Simulation summary

anatase HfO2 (I41/amd), -2% biaxial strain in the (001) plane by GW (G₀W₀@PBE) => calculated minimum direct energy gap 6.822 eV; vs measured: unstrained HfO2 (monoclinic, P21/c): smallest direct gap 5.61 eV (powder, 300 K, diffuse reflectance)
Mo₂CrN₃ (Cmc2₁), -1.2% isotropic strain within the (001) plane by r²SCAN => N(E) within ~0.4 eV of E_F 0.604 states/eV per atom, strain energy E_s 5.046 meV/atom, average in-plane stress (tensile positive) -7.511 GPa